Computed values

[r²SCANh] Ag16GaB15Se32 (space group I-4, #82): total magnetic moment per atom = 0.00 Bohr magnetons per atom
[r²SCAN+rVV10] Ba4SiAs4 (space group P-43n, #218): total magnetic moment per atom = 0.00 Bohr magnetons per atom
[r²SCAN+rVV10] (NH3OH)2C4O4N10·H2O (space group P-1, #2): cell volume per atom = 9.1 Å3/atom
[DFT-r2SCAN] Rh16Pt7Ge (space group Cm, #8), (110) facet: γ_surf = 2.32 J/m^2
[DFT-HSE06] Sr3Cu2Sc2O5S2 (space group I4/mmm, #139): computed lowest direct bandgap = 3.11 eV [measured: band gap = 3.14 eV (undoped)]
[DFT-r2SCAN] TiMo7 (space group P4/mmm), (111) surface: electron work function = 3.99 eV
[r²SCAN+rVV10] Sc4Te4Se (space group C2/m), (201) surface: electron work function = 4.04 eV
[the study of doping limits (r²SCAN, against HSE06's band edges)] ordered Mg0.8Zn0.2Se (space group R3m, #160): CBM energy minus n-type Fermi-level pinning energy = -0.21 eV
[DFT-r2SCAN] Sb3Te2 (space group R-3m, #166), (01-12) facet: electron work function = 4.28 eV
[DFT-r2SCAN] Ag3SnTe3 (space group R-3, #148): bulk modulus = 37 GPa
[DFT-HSE06] BaSr2PbF8 (space group R-3m, #166): computed band gap = 6.26 eV
[DFT-HSE06] ordered Ga0.75Al0.25N (space group Pmn21, #31): formation enthalpy = -0.80 eV atom⁻¹
[r²SCAN with the RPA's correction] Au2Zn (space group I4/mmm, #139): average vacancy-set energy with RPA correction = 0.66 eV
[DFT-r2SCAN] LiTi2S4 (space group C2/m, #12), (100) facet: electron work function = 3.21 eV
[DFT-HSE06] Ga5As3Te3 (space group Pmm2, #25): N_v*K* for holes (HSE06) = 1.8, smallest principal hole effective mass (HSE06) = 0.18 m_e, largest principal hole effective mass (HSE06) = 24.27 m_e, min[E_VB1(k) − E_VB2(k)] for the top two valence bands near the VBM (HSE06) = 0.82 eV, assured N_v*K* for holes (HSE06) = 1.8, assured hole density-of-states effective mass (HSE06) = 0.65 m_e
[DFT-r2SCAN] Cu2HgSnTe3S (space group Cm, #8): lowest antisite pair formation energy = 0.14 eV
[optB86b-vdW] In2CrTe4 (space group P-3m1) (remark: the magnetic order is undecided): site magnetic moment (max.) = 3.49 Bohr magnetons, J_s = 0.19 T, magnitude of the spin polarization at the Fermi level = 51 %, min(E_non-FM) − E_FM = -2 meV per magnetic atom
[r²SCAN+rVV10] Ag2InAlTe4 (space group I-4), (211) surface: γ_surf = 0.51 J/m^2
[DFT-PBEsol] scandium monotelluride (ScTe) (space group P63/mmc, #194): total magnetic moment per atom = 0.00 Bohr magnetons per atom
[r²SCAN, against HSE06's band edges] In6MoO12 (space group R-3), Li on In's site: donor level below the CBM = 2.08 eV, acceptor ionization energy = 1.59 eV, trap depth of the deepest defect level, relative to the nearest band edge = 1.59 eV
[DFT-r2SCAN] zinc blende ZnSe (space group F-43m, #216): bulk modulus = 65 GPa [measured: bulk modulus = 64.9 GPa (polycrystal, ultrasonic pulse-echo overlap)]
[r²SCAN+rVV10] gamma-In2Se3 (space group P61): self-trapped hole level depth = 0.51 eV, E_ST(h⁺) = 0.082 eV
[DFT-r2SCAN] Sr2Pd2Bi (space group Immm, #71): bulk modulus = 57 GPa
[DFT-r2SCAN] Cd31RuO16Te16 (space group C2, #5): bulk modulus = 66 GPa